Simulation summary

Formula & Symmetry & Case & Method & Remark & Cell volume per atom [Å³ per atom] & expt. \\
\hline
CaYCu$_2$Ga$_4$ & Amm2 & - & PET-MAD-S 1.6 (machine-learned potential) & - & 17.8 & - \\
CaO & Pm-3m & - & DFT-r2SCAN & - & 12.3 & CaO (Fm-3m): volume = 13.91 Å³/atom (diffraction) \\
Rh$_5$Fe & P4/mmm & at 5 GPa & DFT-PBEsol & not the ground state & 12.9 & - \\
TaWB & P4/mbm & - & DFT-HSE06 & - & 12.9 & - \\
Au$_3$Cd$_2$AsO$_6$ & C2/m & - & DFT-r2SCAN & - & 14.1 & - \\
CsBrCl$_6$ & C2/m & - & DFT-PBEsol & - & 32.6 & - \\
NbSn$_2$S$_2$Se$_4$ & P3m1 & - & r2SCAN+D3(BJ) & - & 23.8 & - \\
AlMo & R-3m & - & r2SCAN+SOC & - & 15.5 & - \\
Ga2Al2NP3 & Cm & - & GFN1-xTB (tight binding) & - & 19.4 & - \\
1T-HfSe$_2$ & P-3m1 & +3% uniaxial strain along [0001] & r2SCAN+D3(BJ) & - & 25.8 & - \\
MgAl2SnO6 & P-3m1 & - & DFT (LDA) & - & 10.8 & - \\
VTa$_8$ & I4/mmm & - & r2SCAN+SOC & - & 17.6 & - \\
TiSe3 & Cmcm & - & GFN1-xTB (tight binding) & - & 18.6 & - \\
Zr$_4$SnC$_2$Se & P-6m2 & -1.5% biaxial strain in the (0001) plane & DFT-PBEsol & - & 16.5 & - \\
Ga$_3$N$_2$Sb & R3 & - & DFT-r2SCAN & - & 17.7 & - \\
Be$_3$HgTe$_4$ & P-43m & - & DFT-PBEsol & - & 24.9 & - \\
HfNbCSi & P-3m1 & - & PET-OMAD-S (machine-learned potential) & - & 14.5 & - \\
TaMoAuAl$_5$ & Pmm2 & - & DFT-PBEsol & - & 15.4 & - \\
Ba$_2$Cu$_4$Sn$_3$Bi & P-4m2 & +2% biaxial strain in the (100) plane & PET-MAD-S 1.6 (machine-learned potential) & - & 24.7 & - \\
NbMnSb & P4/nmm & - & MACE-MPA-0 (machine-learned potential) & - & 18.0 & - \\
TaMo3Se3Te5 & P3m1 & - & rev-vdW-DF2 & - & 23.7 & - \\
Y$_3$Co & Cmcm & - & MACE-MPA-0 (machine-learned potential) & - & 26.1 & - \\
orthopyroxene MgGeO$_3$ & - & - & r2SCAN+D3(BJ)-ATM & - & 11.2 & MgGeO3 (C2/c): volume = 10.88 Å³/atom (293 K, diffraction) \\
Mg$_3$TaO$_4$ & Cmmm & - & MACE-MPA-0 (machine-learned potential) & - & 10.1 & - \\